{"compound": "monoclinic ZrHfO4", "space_group": "P2/c, monoclinic", "method": "PBEsol", "volume per atom [Å3/atom]": 14.1}
{"compound": "orthorhombic LiRh3", "space_group": "Imm2, orthorhombic", "system": "biaxially strained by +1.6% in the (100) plane", "method": "PBE", "unit-cell parameter a [Å]": 2.655, "b-axis lattice constant [Å]": 8.790, "length of lattice vector c [Å]": 4.755, "mass density [g/cc]": 9.447, "average nearest-neighbor distance ⟨d_NN⟩ [Å]": 2.624, "smallest first-neighbour distance of rhodium [Å]": 2.613}
{"compound": "KGeI3", "space_group": "Pm-3m", "method": "HSE06@PBE", "theoretical electronic band gap [eV]": 0.79}
{"compound": "monoclinic AlB3N4", "space_group": "Pm, monoclinic", "system": "-2% uniaxial deformation along [100]", "method": "LDA", "theoretical minimum direct energy gap [eV]": 3.546}
{"compound": "rhombohedral MgGeN2 (magnesium germanium nitride)", "space_group": "R3m, rhombohedral", "system": "biaxially strained by +0.75% in the (0001) plane", "method": "PBEsol", "E_strained − E_unstrained [meV atom⁻¹]": 1.357, "direction-averaged in-plane stress σ_ip (positive for tension) [GPa]": 2.476}
{"compound": "trigonal CaGaAl2As", "space_group": "P3m1, trigonal", "system": "-3% uniaxial deformation along [0001]", "method": "PET-OMAD-S (machine-learned potential)", "E_strained − E_unstrained [meV atom⁻¹]": 3.631, "uniaxial tensile stress (negative in compression) [GPa]": -1.782}
{"compound": "cassiterite (stannic oxide)", "method": "GW (G0W0 from PBE)", "theoretical minimum direct energy gap [eV]": 2.467, "measured": "band gap = 3.7 eV (n-type)"}
{"compound": "GaAl2B3N6", "space_group": "Cm", "system": "-0.75% uniaxial strain along [010]", "method": "PBE+D3(BJ)", "electron band mass [m₀]": 0.58}
{"compound": "monoclinic Hf3VO8", "space_group": "C2/m, monoclinic", "system": "+2% uniaxial deformation along [010]", "method": "PBEsol", "highest spin magnetic moment among all atomic sites [μB]": 0.802, "E_strained − E_unstrained [meV atom⁻¹]": 4.376, "uniaxial tensile stress (negative in compression) [GPa]": 6.064}
{"compound": "CsCl-type CsBr", "space_group": "Pm-3m", "method": "GW (G0W0 from PBE)", "theoretical electronic band gap [eV]": 6.58, "measured": "band gap = 7.3 eV"}
{"compound": "cubic La2CoSnO6", "space_group": "Fm-3m, cubic", "method": "PBE", "density of states within about 0.2 eV of the Fermi energy [states/eV per atom]": 0.624, "degree of spin polarisation around E_F [%]": -84.33, "highest spin magnetic moment among all atomic sites [μB]": 2.401}
{"compound": "tetragonal InTe (indium monotelluride)", "space_group": "I4/mcm, tetragonal", "method": "r²SCAN", "lowest optical phonon frequency at Γ (imaginary shown as negative) [cm^-1]": -35.21}